Crystal; Symmetry; Method; Remark; Result; lab value
YPb2; Cmcm; r2SCAN; -; mean atomic volume 28.5 Å3/atom; volume 27.77 Å³/atom (diffraction)
LiClO4; Cmcm; HSE06; -; theoretical smallest direct band-gap energy E_g,dir 8.45 eV; -
MgNiO2; P4/mmm; Boltzmann equation in r²SCAN+U; without scattering by spins; "ratio of κ_ph along the most conductive direction to that along the least conductive (300 K, Boltzmann equation, r²SCAN+U) 1.04; κ_lat along the lowest-conductivity axis (T = 300 K, BTE, r²SCAN+U) 43.15 W/m-K; average lattice thermal conductivity at 300 K (r2SCAN+U) 44.3 W/m-K"; -
Ga4GeSb2Te; I-42m; G0W0 from r²SCAN (with r²SCAN's spin-orbit coupling added); -; "theoretical minimum direct band gap (G0W0+SOC) 0.62 eV; theoretical offset of the smallest direct gap above the band gap in G0W0 with SOC 0.00 eV"; -